Relaxed structures from a DFT study of K on Ti's site in BaTiO3 (P4mm)

They can include metastable forms and reference structures, such as a clean host or a free molecule. Learned potentials proposed many of the starting structures, and made any amorphous part.

A periodic cell (Ba12KO36Ti11, net moment 1 μB), relaxed in HSE06 with forces of up to 0.24 eV/Å left:
60
Lattice="-3.972 -7.944 -4.1134 3.972 -7.944 4.1134 -7.944 3.972 4.1134" pbc="T T T"
Ti -6.162 -5.949 -2.081
O -1.96 -11.973 -1.977
O -1.958 -8.277 -1.977
O -7.93 -5.935 -1.962
O -5.765 -7.812 -1.914
K -2.231 -5.974 -1.775
Ba -0.166 -11.659 -0.08
Ba -0.07 -7.934 -0.051
Ba -0.18 -0.203 -0.057
O -5.862 -9.913 0.045
Ba -0.093 -4.015 -0.037
Ba -3.952 -8.033 0.105
O -5.81 -5.951 0.103
Ba -7.953 -3.988 0.069
Ba -3.962 -3.88 0.097
O -5.889 -2.006 0.129
O -1.914 -13.875 0.239
O -2.033 -1.961 0.219
O -2.042 -9.944 0.263
O -1.992 -5.974 0.46
Ti -6.052 -9.945 1.846
Ti -10.043 -6.022 1.857
O -7.853 -6.016 2.009
Ti -5.962 -5.952 1.955
Ti -2.015 -2.063 2.05
Ti -5.993 -1.967 1.978
O -5.948 -11.902 2.117
O 1.966 -11.606 2.142
Ti -2.048 -9.913 2.088
O -0.025 -9.81 2.118
O -5.907 -7.987 2.099
O -5.891 -3.993 2.092
O 0.001 -2.093 2.073
O -7.737 -1.993 2.112
O -5.927 0.031 2.105
O -1.818 -11.992 2.222
O -3.929 -9.986 2.189
O 2.006 -7.87 2.151
Ti -2.055 -6.006 2.19
O 0.04 -5.956 2.22
O -2.013 -3.939 2.224
O -3.891 -1.931 2.192
O -2.029 -7.967 2.274
O -3.978 -5.986 2.253
O -5.891 -9.961 3.962
Ba -0.007 -7.945 4.128
Ba -4.038 -3.966 4.106
Ba 0.004 -3.981 4.117
Ba -3.99 -0.009 4.104
O -6.002 1.913 4.136
Ba -4.035 -7.94 4.175
O -6.03 -5.88 4.178
O -6.02 -1.984 4.243
O -1.975 -5.95 4.292
O -7.123 -9.9 4.358
Ti -6.103 -5.907 6.016
O -3.92 -1.983 6.017
Ti -2.111 -5.957 6.124
Ti -6.032 -1.988 6.058
O -3.949 -5.916 6.188

A periodic cell (Ba12KO36Ti11, charge -1), relaxed in HSE06 with forces of up to 0.26 eV/Å left:
60
Lattice="-3.972 -7.944 -4.1134 3.972 -7.944 4.1134 -7.944 3.972 4.1134" pbc="T T T"
O -1.925 -11.986 -1.981
K -2.401 -5.955 -2.045
O -1.943 -8.258 -1.946
O -5.935 -7.87 -1.872
O -7.939 -5.93 -1.922
Ti -6.148 -5.973 -1.788
Ba -0.079 -7.913 -0.072
Ba -0.094 -3.998 -0.054
Ba -3.972 -11.915 0.013
O -5.89 -9.922 0.011
O -5.78 -5.919 0.031
Ba -3.951 -8.059 0.092
Ba -8.035 -3.891 0.071
Ba -3.921 -3.858 0.099
O -5.893 -1.966 0.115
O -1.934 -9.996 0.188
O -1.964 -1.913 0.198
O -1.854 -13.866 0.258
O -1.988 -5.96 0.338
O -0.668 -13.867 1.08
Ti -10.011 -6.022 1.9
Ti -2.004 -9.984 2.014
O -3.893 -9.925 2.049
O -5.898 -7.88 2.024
O -7.819 -5.983 1.995
Ti -5.987 -1.965 1.958
O -5.926 -11.938 2.055
Ti -6.001 -9.977 2.054
O 0.028 -9.824 2.111
O 2.046 -7.866 2.137
Ti -2.01 -6.017 2.09
Ti -5.941 -5.938 2.052
O -5.881 -3.98 2.067
O 0.032 -2.067 2.107
O -7.743 -1.982 2.102
O -3.893 -1.98 2.133
Ti -1.996 -2.02 2.093
O -5.897 0.022 2.109
O 2.011 -11.592 2.152
O -1.977 -7.944 2.188
O -3.946 -5.955 2.208
O 0.082 -5.962 2.217
O -1.967 -3.952 2.171
O -1.959 -11.893 2.256
O -5.909 -9.9 3.811
Ba -7.909 -7.819 3.957
Ba -4.026 -7.991 4.124
Ba 0.028 -7.955 4.134
O -5.988 -5.876 4.133
Ba -3.944 -3.949 4.09
Ba -3.976 -0.064 4.136
O -5.968 -1.992 4.201
O -5.985 1.919 4.172
O -1.94 -5.981 4.257
Ti -6.046 -5.891 6.035
Ti -5.974 -1.989 5.991
Ti -2.063 -5.989 6.077
O -3.956 -1.983 6.134
O -3.911 -5.916 6.163
Ba -3.977 -4.098 8.13

A periodic cell (Ba12KO36Ti11, charge -3), relaxed in HSE06 with forces of up to 0.20 eV/Å left:
60
Lattice="-3.972 -7.944 -4.1134 3.972 -7.944 4.1134 -7.944 3.972 4.1134" pbc="T T T"
Ti -6.018 -5.964 -2.17
O -1.966 -11.983 -1.955
O -6.008 -7.94 -2.003
O -8.006 -5.915 -1.958
O -1.974 -8.261 -1.942
O -4.288 -5.918 -1.909
Ba -3.959 -3.972 -0.052
O -5.923 -9.901 0
Ba -3.99 -7.953 -0.049
Ba -7.975 -3.948 -0.041
O -2.02 -13.885 0.109
O -1.946 -9.979 0.14
O -9.938 -6.018 0.079
O -6.018 -5.922 0.146
O -5.899 -1.997 0.072
O -1.97 -1.927 0.17
O -1.991 -5.969 0.311
Ti -9.944 -6.021 1.928
Ti -5.975 -5.96 1.949
Ti -5.908 -2.002 1.911
Ti -5.985 -9.935 2.004
O -3.923 -9.888 2.021
Ti -2.017 -9.943 1.951
O -5.93 -7.905 2.037
K -9.942 -1.983 2.016
Ti -1.989 -1.993 2.017
O -2.045 -11.859 2.133
O 0.008 -9.846 2.089
O -7.909 -6.029 2.12
Ti -2.009 -5.977 2.051
O 0.012 -5.964 2.135
O -5.887 -3.991 2.089
O -1.997 -3.979 2.145
O 0.003 -2.068 2.087
O -3.911 -2.005 2.125
O -5.891 0.025 2.077
O 2.034 -11.591 2.185
O -1.995 -7.95 2.165
O 2.02 -7.868 2.169
O -3.981 -5.984 2.163
O -7.635 -1.988 2.163
O -5.924 -9.919 3.787
Ba -7.966 -3.966 4.038
Ba -7.929 -7.968 4.076
Ba -4.009 -7.963 4.08
Ba 0.007 -7.943 4.084
Ba -0.023 -3.96 4.091
Ba -3.958 -3.95 4.085
Ba -7.971 0.003 4.052
Ba -3.954 -0.022 4.08
O -1.987 -5.981 4.232
O -5.967 -5.886 4.206
O -5.938 -1.984 4.26
Ti -5.998 -5.887 6.05
Ti -2.005 -5.971 6.069
O -1.958 -3.973 6.135
Ti -5.978 -1.981 6.07
O -3.915 -5.87 6.223
O -3.969 -1.975 6.155
Ba -3.964 -3.955 8.198

A periodic cell (Ba12KO36Ti11, charge -2, net moment 1 μB), relaxed in HSE06 with forces of up to 0.14 eV/Å left:
60
Lattice="-3.972 -7.944 -4.1134 3.972 -7.944 4.1134 -7.944 3.972 4.1134" pbc="T T T"
Ba -3.962 -7.922 -4.1
Ti -5.99 -5.969 -2.166
O -1.964 -11.981 -1.958
O -1.995 -8.211 -1.98
O -6.001 -7.931 -1.992
O -8.016 -5.928 -1.973
O -4.267 -5.887 -1.922
Ba -3.992 -7.95 -0.054
O -5.931 -9.921 0.024
Ba -3.967 -3.981 -0.01
Ba 0.013 -3.992 0.026
Ba -7.996 -3.939 -0.026
O -2.021 -13.898 0.11
O -1.944 -9.979 0.13
O -6.018 -5.932 0.139
O -5.897 -1.998 0.063
O -1.994 -1.942 0.192
O -1.997 -5.957 0.316
Ti -2.061 -9.967 1.945
Ti -9.953 -5.984 1.932
Ti -5.995 -5.947 1.942
Ti -5.913 -2.005 1.903
Ti -6.03 -9.902 2.007
O -3.93 -9.913 2.016
O -5.958 -7.923 2.042
Ti -1.997 -2 2.019
K -9.936 -1.875 2.023
O -2.071 -11.875 2.13
O 0.048 -9.984 2.097
O -1.951 -7.98 2.144
O -7.918 -6.009 2.105
Ti -2.022 -5.989 2.055
O 0.021 -5.968 2.144
O -5.856 -4.003 2.057
O 0.005 -2.062 2.094
O -3.919 -1.999 2.139
O -5.922 0.02 2.085
O 2.013 -7.894 2.163
O -3.976 -6.013 2.166
O -2.002 -3.988 2.156
O -7.634 -2.049 2.161
O -5.923 -9.949 3.793
Ba -7.968 -7.962 4.047
Ba -3.991 -7.97 4.047
Ba -8.01 -3.938 4.015
Ba 0.01 -7.963 4.088
Ba -0.032 -3.954 4.085
Ba -3.956 -3.948 4.064
Ba -3.958 -0.025 4.081
O -1.98 -6.006 4.236
O -6.017 -5.853 4.178
O -5.975 1.918 4.195
O -5.941 -1.996 4.277
Ti -6.064 -5.8 6
Ti -1.91 -5.989 6.073
Ti -5.996 -1.963 6.079
O -5.506 -7.527 6.238
O -4.006 -5.897 6.218
O -2.065 -4.053 6.154
O -3.978 -1.978 6.163

A periodic cell (Ba12KO36Ti11, charge +1), relaxed in DD-RSH-CAM:
60
Lattice="-3.972 -7.944 -4.1134 3.972 -7.944 4.1134 -7.944 3.972 4.1134" pbc="T T T"
O -3.792 -9.747 -1.984
O -2.951 -8.582 -1.983
O -5.98 -7.908 -1.952
K -2.282 -6.173 -2.024
O -7.95 -5.922 -1.989
Ti -6.141 -6.021 -1.825
O -5.912 -9.895 -0.058
Ba -3.912 -11.897 0.045
Ba 0.027 -7.951 0.046
O -5.833 -5.918 -0.043
Ba -7.907 -3.906 -0.027
O -1.948 -1.921 -0.042
O -9.885 -6.006 0.057
Ba -3.916 -3.931 0.104
O -5.89 -1.974 0.123
O -1.781 -13.845 0.25
O -1.913 -9.934 0.211
Ba -3.996 -7.964 0.292
O -1.961 -5.962 0.379
O -0.638 -13.874 1.124
Ti -9.767 -6.164 1.839
O -5.928 -11.904 2.023
O 1.954 -11.684 2.045
Ti -1.951 -9.994 2.012
O -5.989 -7.81 2.034
O -8.009 -5.787 2.048
Ti -5.994 -2.018 1.953
Ti -5.943 -10.008 2.101
O -3.939 -9.894 2.058
O 0.025 -9.841 2.122
O -9.898 -7.963 2.08
Ti -1.861 -6.046 2.122
O -5.864 -3.962 2.054
O -1.805 -3.817 2.116
O -7.74 -2.046 2.108
O -3.871 -1.995 2.107
O -5.898 0.027 2.089
O -1.99 -11.848 2.208
Ti 1.923 -9.946 2.197
O -1.954 -7.899 2.219
O 0.092 -5.954 2.223
Ti -5.814 -5.913 2.22
O -3.956 -5.92 2.183
Ti -2.076 -1.977 2.207
O -5.937 -9.936 3.829
Ba -7.844 -7.824 4.044
O -5.966 -5.873 4.04
Ba -8.019 -0.072 4.03
Ba -3.918 -3.999 4.129
Ba -3.925 -0.059 4.123
Ba -4.018 -8.007 4.18
Ba 0.025 -7.963 4.15
O -1.943 -5.949 4.24
O -5.939 -1.971 4.187
Ti -5.896 -2.037 5.959
Ti -2.034 -6.031 6.061
O -5.927 -3.883 6.149
O -3.975 -1.972 6.11
O -3.902 -5.954 6.168
Ba -3.986 -4.055 8.028

A periodic cell (Ba12KO36Ti11, net moment 1 μB), relaxed in DD-RSH-CAM with forces of up to 0.12 eV/Å left:
60
Lattice="-3.972 -7.944 -4.1134 3.972 -7.944 4.1134 -7.944 3.972 4.1134" pbc="T T T"
Ti -6.177 -5.947 -2.067
O -1.963 -11.97 -1.981
O -1.969 -8.291 -1.977
O -7.943 -5.929 -1.959
O -5.78 -7.805 -1.907
K -2.166 -5.975 -1.794
Ba -0.165 -11.668 -0.082
Ba -0.067 -7.926 -0.059
Ba -0.189 -0.196 -0.054
O -5.865 -9.915 0.045
Ba -0.09 -4.026 -0.048
Ba -3.948 -8.027 0.096
O -5.825 -5.952 0.111
Ba -7.948 -3.985 0.068
Ba -3.961 -3.892 0.09
O -5.879 -2.004 0.13
O -2.035 -1.963 0.242
O -1.917 -13.87 0.262
O -2.039 -9.944 0.29
O -2.007 -5.977 0.469
Ti -6.055 -9.946 1.84
Ti -10.051 -6.028 1.84
O -7.851 -6.015 2.008
Ti -5.962 -5.952 1.955
Ti -5.975 -1.964 1.972
O -5.951 -11.9 2.105
O 1.958 -11.594 2.147
Ti -2.05 -9.905 2.101
O -0.024 -9.808 2.117
O -5.908 -7.989 2.084
O -5.889 -3.997 2.084
Ti -2.015 -2.074 2.058
O -0.003 -2.101 2.071
O -7.711 -1.997 2.105
O -5.925 0.034 2.098
O -1.834 -11.992 2.228
O -3.931 -9.976 2.19
O 2 -7.87 2.151
Ti -2.059 -6.008 2.192
O 0.042 -5.956 2.221
O -2.016 -3.943 2.226
O -3.894 -1.943 2.193
O -2.027 -7.965 2.279
O -3.979 -5.992 2.254
O -5.883 -9.956 3.946
Ba -0.005 -7.94 4.134
Ba -4.042 -3.971 4.106
Ba 0.004 -3.982 4.121
Ba -3.993 -0.013 4.101
O -6.011 1.914 4.131
Ba -4.032 -7.929 4.176
O -6.038 -5.879 4.179
O -6.01 -1.984 4.249
O -1.978 -5.95 4.291
O -7.091 -9.9 4.365
Ti -6.106 -5.902 6.005
Ti -6.037 -1.988 6.046
O -3.92 -1.983 6.028
Ti -2.112 -5.955 6.12
O -3.946 -5.912 6.189

A periodic cell (Ba12KO36Ti11, charge -1), relaxed in DD-RSH-CAM with forces of up to 0.13 eV/Å left:
60
Lattice="-3.972 -7.944 -4.1134 3.972 -7.944 4.1134 -7.944 3.972 4.1134" pbc="T T T"
O -1.928 -11.99 -1.986
O -1.953 -8.273 -1.952
K -2.355 -5.953 -2.045
O -5.949 -7.867 -1.858
O -7.945 -5.926 -1.925
Ti -6.156 -5.972 -1.78
Ba -0.088 -7.919 -0.09
Ba -0.104 -3.991 -0.069
Ba -3.968 -11.909 0.013
O -5.893 -9.927 0.019
O -5.793 -5.916 0.041
Ba -3.946 -8.069 0.089
Ba -8.033 -3.888 0.071
Ba -3.914 -3.852 0.09
O -5.881 -1.961 0.114
O -1.931 -10.005 0.207
O -1.961 -1.906 0.233
O -1.829 -13.866 0.298
O -1.989 -5.961 0.355
O -0.658 -13.865 1.128
Ti -10.021 -6.028 1.89
Ti -5.978 -1.966 1.948
Ti -6.002 -9.979 2.048
Ti -2.004 -9.984 2.018
O -5.899 -7.874 2.019
O -7.816 -5.984 1.996
Ti -5.945 -5.938 2.041
O 2.004 -11.575 2.149
O -3.893 -9.922 2.056
O 0.029 -9.818 2.104
O 2.043 -7.865 2.133
Ti -2.014 -6.018 2.099
O -5.877 -3.983 2.059
O 0.029 -2.076 2.108
O -7.727 -1.983 2.095
O -3.899 -1.984 2.143
Ti -1.997 -2.023 2.102
O -5.899 0.024 2.1
O -1.977 -7.941 2.189
O -3.945 -5.96 2.202
O 0.09 -5.963 2.212
O -1.972 -3.954 2.177
O -1.971 -11.89 2.266
O -5.917 -9.901 3.802
Ba -7.906 -7.833 3.951
Ba -4.024 -7.992 4.114
Ba 0.033 -7.958 4.13
O -5.992 -5.875 4.135
Ba -3.946 -3.959 4.082
Ba -3.976 -0.057 4.134
O -5.969 -1.99 4.196
O -5.995 1.916 4.174
O -1.937 -5.981 4.261
Ti -6.05 -5.883 6.013
Ti -5.975 -1.991 5.972
Ti -2.065 -5.989 6.076
O -3.96 -1.984 6.121
O -3.91 -5.912 6.159
O -1.956 -3.994 6.163
Ba -3.98 -4.087 8.128

A periodic cell (Ba12KO36Ti11, charge -3), relaxed in DD-RSH-CAM with forces of up to 0.19 eV/Å left:
60
Lattice="-3.972 -7.944 -4.1134 3.972 -7.944 4.1134 -7.944 3.972 4.1134" pbc="T T T"
Ti -6.021 -5.964 -2.171
O -1.967 -11.984 -1.957
O -1.974 -8.269 -1.952
O -6.011 -7.941 -2.002
O -8.007 -5.916 -1.963
O -4.294 -5.922 -1.918
Ba -3.985 -7.948 -0.054
Ba -3.955 -3.978 -0.061
O -5.925 -9.901 0.009
Ba -7.977 -3.945 -0.041
O -2.024 -13.887 0.116
O -9.939 -6.024 0.084
O -5.892 -1.999 0.077
O -1.946 -9.977 0.151
O -6.016 -5.923 0.156
O -1.97 -1.929 0.185
O -1.991 -5.967 0.326
Ti -9.946 -6.025 1.923
Ti -5.974 -5.96 1.948
Ti -5.902 -2.003 1.905
Ti -5.983 -9.933 2.002
O -3.92 -9.889 2.023
Ti -2.016 -9.941 1.951
O -5.931 -7.903 2.037
K -9.941 -1.983 2.018
Ti -1.989 -1.993 2.019
O -2.046 -11.858 2.131
O 0.009 -9.843 2.087
O -7.907 -6.031 2.118
Ti -2.009 -5.977 2.055
O 0.014 -5.964 2.14
O -5.885 -3.991 2.085
O 0.004 -2.069 2.088
O -3.91 -2.005 2.127
O -5.889 0.027 2.072
O 2.029 -11.581 2.176
O -1.995 -7.949 2.168
O 2.019 -7.869 2.167
O -3.981 -5.983 2.167
O -1.997 -3.978 2.151
O -7.624 -1.987 2.155
O -5.928 -9.921 3.784
Ba -7.974 -3.96 4.028
Ba -7.978 0 4.042
Ba -7.929 -7.97 4.077
Ba -4.012 -7.967 4.079
Ba 0.008 -7.946 4.082
Ba -3.96 -3.95 4.083
Ba -0.021 -3.956 4.09
Ba -3.955 -0.02 4.078
O -1.986 -5.98 4.236
O -5.97 -5.881 4.211
O -5.94 -1.984 4.274
Ti -6.001 -5.883 6.043
Ti -2.005 -5.97 6.064
O -1.96 -3.974 6.133
Ti -5.978 -1.981 6.071
O -3.912 -5.87 6.22
O -3.969 -1.976 6.156
Ba -3.962 -3.955 8.199

A periodic cell (Ba12KO36Ti11, charge -2, net moment 1 μB), relaxed in DD-RSH-CAM:
60
Lattice="-3.972 -7.944 -4.1134 3.972 -7.944 4.1134 -7.944 3.972 4.1134" pbc="T T T"
Ba -3.965 -7.922 -4.092
Ti -5.988 -5.967 -2.164
O -1.964 -11.986 -1.958
O -1.991 -8.231 -1.989
O -6.002 -7.931 -1.987
O -8.009 -5.93 -1.975
O -4.273 -5.896 -1.931
Ba -3.99 -7.95 -0.053
O -5.932 -9.922 0.028
Ba -3.961 -3.984 -0.017
Ba 0.001 -3.994 0.018
Ba -7.993 -3.94 -0.025
O -2.02 -13.899 0.117
O -1.946 -9.979 0.142
O -6.012 -5.935 0.147
O -5.891 -2 0.065
O -1.994 -1.943 0.215
O -1.999 -5.96 0.33
Ti -2.063 -9.964 1.948
Ti -9.957 -5.996 1.926
Ti -5.994 -5.946 1.943
Ti -5.907 -2.002 1.897
Ti -6.037 -9.898 2.009
O -3.927 -9.915 2.02
O -5.958 -7.926 2.04
O -5.858 -4.003 2.049
Ti -2 -2.002 2.028
K -9.927 -1.88 2.033
O -2.067 -11.873 2.126
O 0.041 -9.966 2.09
O -1.962 -7.977 2.148
O -7.914 -6.013 2.099
Ti -2.023 -5.991 2.063
O 0.021 -5.967 2.145
O 0.007 -2.065 2.098
O -3.921 -2 2.14
O -5.92 0.025 2.078
O 2.01 -7.894 2.161
O -3.974 -6.012 2.17
O -2.005 -3.989 2.164
O -7.619 -2.046 2.151
O -5.924 -9.954 3.78
Ba -7.971 -7.96 4.044
Ba -8.014 -3.932 4.008
Ba -3.996 -7.97 4.051
Ba 0.016 -7.965 4.081
Ba -0.029 -3.951 4.079
Ba -3.958 -3.944 4.06
Ba -3.962 -0.028 4.083
O -1.97 -6.006 4.242
O -6.023 -5.846 4.171
O -5.975 1.909 4.196
O -5.944 -1.996 4.286
Ti -6.074 -5.803 5.988
Ti -1.886 -5.988 6.069
Ti -6.001 -1.97 6.078
O -5.529 -7.502 6.234
O -3.999 -5.867 6.21
O -2.062 -4.063 6.153
O -3.976 -1.978 6.163

A periodic cell (Ba12KO36Ti11, atomic moments summing to 0.9 μB), relaxed in r2SCAN with forces of up to 0.26 eV/Å left:
60
Lattice="-3.972 -7.944 -4.1134 3.972 -7.944 4.1134 -7.944 3.972 4.1134" pbc="T T T"
Ti -6.15 -5.952 -2.075
O -1.963 -11.968 -1.978
O -1.968 -8.232 -2
O -7.942 -5.933 -1.962
O -5.77 -7.836 -1.929
K -2.27 -5.971 -1.8
Ba -0.131 -11.663 -0.067
Ba -3.96 -11.934 0.026
O -5.876 -9.912 0.028
Ba -0.071 -7.894 -0.037
Ba -0.09 -4.05 -0.025
Ba -0.15 -0.206 -0.044
Ba -3.934 -8.005 0.098
O -5.822 -5.952 0.076
Ba -7.951 -3.977 0.079
Ba -3.952 -3.9 0.102
O -5.91 -2.005 0.11
O -1.898 -13.878 0.21
O -2.043 -9.934 0.221
O -2.029 -1.974 0.175
O -1.99 -5.964 0.451
Ti -6.039 -9.934 1.859
Ti 1.857 -9.878 1.923
Ti -10.023 -6.017 1.893
O -7.871 -5.999 2.015
Ti -5.957 -5.941 1.987
Ti -5.997 -1.971 2.006
O -5.948 -11.91 2.124
O 1.955 -11.642 2.117
Ti -2.043 -9.913 2.101
O -0.029 -9.813 2.109
O -5.912 -7.979 2.103
O -5.899 -3.985 2.09
Ti -2.008 -2.056 2.051
O 0.002 -2.089 2.075
O -7.779 -1.991 2.099
O -5.93 0.021 2.105
O -1.817 -11.976 2.201
O -3.949 -9.98 2.169
O 2.002 -7.879 2.15
O -3.979 -5.988 2.238
Ti -2.041 -6.005 2.207
O 0.04 -5.96 2.227
O -2.007 -3.945 2.224
O -3.903 -1.936 2.17
O -2.022 -7.965 2.268
O -5.877 -9.98 3.957
Ba -4.038 -3.97 4.121
Ba -3.99 -0.007 4.108
O -5.996 1.912 4.135
Ba -4.041 -7.948 4.197
Ba 0.001 -7.941 4.159
O -6.023 -5.877 4.163
O -6 -1.981 4.222
O -1.977 -5.949 4.285
O -7.143 -9.901 4.364
O -3.93 -1.984 6.039
Ti -6.016 -1.988 6.081
Ti -2.108 -5.97 6.153
O -3.966 -5.932 6.197
